Simulation summary

zinc hafnium oxide (Zn2HfO4) [Imma], Cd_Zn (4-fold site), 1 out of 8 by LDA => computed largest spacing between adjacent energy levels near the Fermi level 2.074 eV, computed energy separation between the highest filled and lowest empty states 2.074 eV
lanthanum molybdenum oxide (La2MoO6) [I41/acd], Co_Mo, 1 out of 4 by HSE06 => computed largest spacing between adjacent energy levels near the Fermi level 1.413 eV, computed energy separation between the highest filled and lowest empty states 1.329 eV, total spin magnetic moment of the cell 1 μ_B, maximum atom-resolved spin moment 0.659 μ_B [measured: La2MoO6 (I41/acd): optical gap = 3.65 eV (at an unstated temperature, by reflection spectroscopy, on a powder)]